| formula | space group | system | measured | theory | volume [Å³ per atom] |
|---|---|---|---|---|---|
| Ti3V2N5 | Immm | -1.5% uniaxial strain along [100] | - | r²SCAN | 9.1 |
| S5SeSn2Zr | P3m1, #156 | - | - | rev-vdW-DF2 | 23.3 |
| FeGa8Lu2 | P4/mmm, #123 | - | - | BLYP | 18.9 |
| MoN2Ti | P6_3/mmc, #194 | -2% isotropic strain within the (0001) plane | - | MACE-MPA-0 (machine-learned potential) | 9.6 |
| FeO2Se2Ta | P2/m, #10 | - | - | PET-OMat-S (machine-learned potential) | 16.8 |
| AlAuSeTe | Pmm2, #25 | P = 2 GPa | - | PBE+D3(BJ) | 22.5 |
| GeHfO3 | Pm-3m, #221 | - | - | PBE | 13.9 |
| rock-salt yttrium antimonide | Fm-3m, #225 | - | volume 29.28 Å³/atom (diffraction) | r²SCAN | 30.0 |
| ordered Ba0.5Ca0.5TiO3 | Pmm2, #25 | - | - | MACE-MPA-0 (machine-learned potential) | 13.2 |
| AlN (aluminum nitride) | P-6m2, #187 | - | AlN (P63mc): volume 10.43 Å³/atom (diffraction) | optB88-vdW | 12.2 |
| Ti3Nb2Ru5 | P2/m | +0.8% uniaxial strain along [100] | - | MACE-MPA-0 (machine-learned potential) | 15.2 |
| silicon-III | - | - | volume 18.26 Å³/atom (diffraction) | LDA | 17.7 |